{"formula": "TlBi2Te (110) surface", "sg": "P4/mmm", "xc": "r2SCAN+rVV10", "surface energy per unit area [J m⁻²]": 0.34}
{"formula": "MgHgTe2", "sg": "I-42d", "xc": "HSEsol", "mean atomic volume [Å^3/atom]": 33.6}
{"formula": "CaSnTeO6", "sg": "P312", "xc": "DFT (r2SCAN)", "LTC in the direction of easiest heat flow at 300 K from the phonon Boltzmann equation at the r2SCAN level [W/(m·K)]": 12.55}
{"formula": "SrLa2WO7", "sg": "P21/c", "xc": "hybrid DFT (HSE06)", "net magnetic moment μ [μB per atom]": 0.00}
{"formula": "Ti5ON4", "sg": "Immm", "xc": "DFT (r2SCAN)", "bulk modulus [GPa]": 280}
{"formula": "Zr6P2N", "sg": "C2/m", "xc": "DFT (r2SCAN)", "mean atomic volume [Å^3/atom]": 17.9}
{"formula": "Zn2CoTa2O8", "sg": "C2/c", "xc": "hybrid DFT (HSE06)", "theoretical band-gap energy [eV]": 4.14}
{"formula": "Sr2InTaO6", "sg": "I4/m", "measured": "Sr2InTaO6 (P21/c): band gap = 3.84 eV (powder, diffuse reflectance)", "xc": "hybrid DFT (HSE06)", "theoretical E_g^dir [eV]": 5.95, "D_calc [g/cm^3]": 7.03, "E_hull (compound itself excluded from the hull) [meV/atom]": 8}